How well do first-principles methods describe Th2N2Te (I4/mmm)?

### Lattice constant c
| source | value | notes |
|---|---|---|
| r²SCAN | 13.18 Å | calculated |
| experiment | 13.014 Å | U2N2Sb type, X-ray diffraction |

### Volume
| source | value | notes |
|---|---|---|
| r2SCAN+rVV10 | 21.86 Å³/atom | calculated |
| SevenNet-0+D3(BJ) (machine-learned potential) | 21.45 Å³/atom | calculated |
| the RPA on the volume (on r2SCAN's orbitals) | 21.98 Å³/atom | calculated |
| GGA-PBE | 22.19 Å³/atom | calculated |
| optB86b-vdW | 21.75 Å³/atom | calculated |
| r2SCANh | 22.13 Å³/atom | calculated |
| rev-vdW-DF2 | 21.79 Å³/atom | calculated |
| GGA-PBEsol | 21.28 Å³/atom | calculated |
| DFT-LDA | 20.97 Å³/atom | calculated |
| HSE | 21.93 Å³/atom | calculated |
| HSEsol | 21.38 Å³/atom | calculated |
| r²SCAN | 22.19 Å³/atom | calculated |
| experiment | 21.81 Å³/atom | diffraction |

### Lattice constant a
| source | value | notes |
|---|---|---|
| r²SCAN | 4.103 Å | calculated |
| experiment | 4.094 Å | diffraction |

### Density
| source | value | notes |
|---|---|---|
| r²SCAN | 9.28 g/cm³ | calculated |
| GGA-PBE | 9.27 g/cm³ | calculated |
| rev-vdW-DF2 | 9.44 g/cm³ | calculated |
| HSE | 9.38 g/cm³ | calculated |
| r2SCANh | 9.3 g/cm³ | calculated |
| optB86b-vdW | 9.46 g/cm³ | calculated |
| r2SCAN+rVV10 | 9.42 g/cm³ | calculated |
| HSEsol | 9.63 g/cm³ | calculated |
| experiment | 9.44 g/cm³ | U2N2Sb type, X-ray density, X-ray diffraction |